crystal	symmetry	case	functional	remark	result	experiment
pyrochlore Ta$_2$Sn$_2$O$_7$	-	-	revPBE	-	unit-cell parameter a 10.778 Å	a = 10.47 Å (diffraction)
Mo2S3	P21/m	-	B3LYP	-	unit-cell parameter a 6.220 Å; b-axis length 3.272 Å; c-axis lattice parameter 8.798 Å; beta 103.03 °	-
Bi$_4$Pd$_3$Ce$_3$	I-43d	-	BEEF-vdW	-	average volume per atom 26.3 Å³/atom	-
Pb$_4$B$_2$O$_{10}$S	P2$_1$/c	r2SCAN-optimized structure	G0W0@r²SCAN, plus r²SCAN's shift by spin-orbit coupling	-	theoretical E$_g$ 4.76 eV	band gap 4.03 eV (monoclinic)
demicheleite-(Cl) (BiSCl)	-	-	DFT (PBE)	it relaxed far from the starting structure	average volume per atom 30.1 Å³/atom	volume 25.33 Å³/atom (diffraction)
EuF$_2$	Fm-3m	-	vdW-DF-cx	-	TO(Γ) frequency 174 1/cm	zone-centre TO phonon 194 cm⁻¹ (fluorite, 298 K)
YLF (YLiF$_4$)	-	-	DFT (PBEsol)	the highest polar mode's	TO(Γ) frequency 428 1/cm	-
Cu$_2$PbO$_2$	C2/c	-	HSE06, corrected for spin-orbit coupling	-	theoretical smallest direct gap 1.81 eV	band gap 1.7 eV (powder, optical measurement)